How well do first-principles methods describe Rb2MoO3(SeO3) (Pnma)?

### Volume
| source | value | notes |
|---|---|---|
| r²SCAN | 17.47 Å³/atom | calculated |
| r²SCAN+U | 17.47 Å³/atom | calculated |
| lab | 17.39 Å³/atom | diffraction |